DFT results

At the DFT-r2SCAN level, HfSnS3O in Cm (+3.6% uniaxial strain along [010]) shows a volume of 21 Å³ per atom.

At the PET-OMat-S (machine-learned potential) level, vacancy-ordered double perovskite K2PtBr6 in Fm-3m shows a formation energy of -1.1 eV per atom. As measured, it has a formation enthalpy of -1040 kJ/mol (single crystal, 298 K).

At the DFT-PBEsol level, rhombohedral KLiBi2O6 in R32 ([1-100] axis strained uniaxially by -3%) shows a lattice constant a of 5.627 Å, a lattice constant c of 14.41 Å, a density of 6.933 g/cm³, a mean distance to the nearest neighbour of 2.127 Å, a shortest distance from Bi to its first shell of neighbours of 2.073 Å and a longest distance from Bi to its first shell of neighbours of 2.156 Å.

At the DFT-r2SCAN level, orthorhombic CaZn2 in Imma shows a density of states within about 0.2 eV of the Fermi level of 0.473 states/eV per atom.

At the MACE-MPA-0 (machine-learned potential) level, tetragonal ScCd4 in I4/m ([001] axis strained uniaxially by -2%) shows an energy relative to the unstrained cell of 1.020 meV/atom and a uniaxial stress, positive in tension of -0.700 GPa.

According to MACE-MPA-0 (machine-learned potential), orthorhombic Ba3SnTi2O9 in Cmmm has a formation energy of -2.9 eV per atom.

At the DFT (LDA) level, WC-type molybdenum monophosphide (biaxially strained by -0.75% in the (0001) plane) shows a volume of 14 Å³ per atom. As measured, unstrained MoP (P-6m2) has a volume of 14.35 Å³/atom (diffraction).

At the r2SCAN+D3(BJ)-ATM level, cubic boron antimonide in F-43m shows a mean electronic relative permittivity of 10.74, a long-wavelength refractive index (mean over directions) of 3.277 and a birefringence (extraordinary less ordinary index) of 0.000.

At the DFT-PBE level, WTiO4 in C2/m shows a calculated band gap of 0.0 eV.

At the DFT-r2SCAN level, trigonal HfMoCN in P3m1 (biaxially strained by -1.2% in the (0001) plane) shows a density of states within about 0.2 eV of the Fermi level of 0.740 states/eV per atom, a mean Fermi velocity of 3.067 10⁵ m/s, an energy relative to the unstrained cell of 4.641 meV/atom and a mean in-plane stress, positive in tension of -4.343 GPa.

According to PBE+D3(BJ), trigonal InGa2PSb2 in P3m1 (lattice parameters set to InGa2PAs2 values) has a density of states within about 0.2 eV of the Fermi level of 0.104 states/eV per atom.

According to DFT-PBEsol, orthorhombic Ca3Mn2O7 in Cmcm (-3.6% equibiaxial strain in (001), other strain components zero) (remark: doubtful) has an energy relative to the unstrained cell of 41.73 meV/atom.

At the HSE06@PBE level, Ba3SrHf2O8 in Amm2 shows a calculated smallest direct gap of 5.300 eV.

At the r2SCAN+D3(BJ) level, triclinic H12CuPbN2O6 in P-1 shows a calculated band gap of 1.4 eV.

At the HSE06@PBE level, hexagonal WMoSe4 in P-6m2 shows a calculated smallest direct gap of 1.787 eV. Measurements on WMoSe4 (alloy, P63/mmc) find a smallest direct gap of 1.6 eV (80 K, reflectance).

At the DFT-PBEsol level, Co2Ni3Si10 in Immm (+0.8% uniaxial strain along [010]) shows a lattice constant a of 3.768 Å, a lattice constant b of 5.377 Å, a lattice constant c of 18.82 Å, a density of 5.005 g/cm³, a mean distance to the nearest neighbour of 2.300 Å and a shortest distance from Si to its first shell of neighbours of 2.285 Å.

At the PBE+U level, tetragonal BaFe2Ta2O9 in I4/mmm shows a formation energy of -2.8 eV per atom.

At the DFT-PBEsol level, a two-dimensional structure of BiSbSe2Te shows an ionization energy of 5.6 eV.

According to MACE-MPA-0+D3(BJ) (machine-learned potential), wurtzite CdSe in P63mc has a volume of 29 Å³ per atom. When CdSe (P63mc) is measured, the volume is 28.05 Å³/atom (diffraction).

At the DFT (LDA) level, orthorhombic SnMoO4 in Cmmm (biaxially strained by +1.5% in the (001) plane) shows a magnetic moment of 0.3 μB per atom.

At the DFT-PBEsol level, a sheet of BiSb5Se3Te6 (+1.5% uniaxial strain along a shortest lattice vector, other dimensions held) shows an electron effective mass of 0.09 electron masses.

At the DFT-PBEsol level, HfZrTiN3 in I4mm (+2.25% biaxial strain in the (100) plane) shows a density of states within about 0.2 eV of the Fermi level of 0.352 states/eV per atom, an energy relative to the unstrained cell of 16.91 meV/atom and a mean in-plane stress, positive in tension of 10.86 GPa.

According to MACE-MPA-0 (machine-learned potential), L12 Ni3Fe in Pm-3m has an energy relative to the R-3m structure of -82.35 meV/atom.

According to MACE-MPA-0 (machine-learned potential), tetragonal NiAgPt2 in P4/mmm has an elastic constant C44 of 72.46 GPa, a Poisson's ratio (Hill average) of 0.343, a longitudinal speed of sound in a polycrystal of 4.058 km/s, a transverse speed of sound in a polycrystal of 1.986 km/s and an elastic Debye temperature of 269.5 K.

At the PBE+D3(BJ) level, orthorhombic B4NPAs2 in Pmm2 (under 1.5 GPa) shows a lattice constant b of 6.608 Å, a density of 3.520 g/cm³, a mean distance to the nearest neighbour of 1.723 Å and a change in volume of -4.799 %.

At the PW91 level, orthorhombic CSi2O6 in C222 shows a volume of 12 Å³ per atom.

At the DFT-PBEsol level, cubic caesium hexafluoroaluminate in Fm-3m ([110] axis strained uniaxially by +1%) shows a density of 4.568 g/cm³, a mean distance to the nearest neighbour of 2.209 Å, a shortest distance from Cs to its first shell of neighbours of 2.782 Å, a longest distance from Cs to its first shell of neighbours of 3.332 Å and a mean transverse strain of -0.424 %.

At the PBE+D3(BJ) level, hexagonal MoWS4 in P-6m2 shows a formation energy of -1.0 eV per atom.

According to PET-OMAD-S (machine-learned potential), ZrVN2 in P-6m2 (remark: without LO-TO splitting) has a highest zone-center phonon of 649 cm⁻¹.

According to r2SCAN+D3(BJ), orthorhombic Sn5ZnO6 in Pmm2 ([010] axis strained uniaxially by -2%) has a longest distance from Zn to its first shell of neighbours of 2.004 Å and a mean transverse strain of 0.992 %.

At the DFT-PBE level, rhombohedral TaNbFe4In2 in R-3m (biaxially strained by -1.2% in the (0001) plane) shows a strain normal to the (0001) plane of 0.905 %.

According to DFT-PBEsol, InAlO3 in Pm-3m has a bulk modulus of 195 GPa.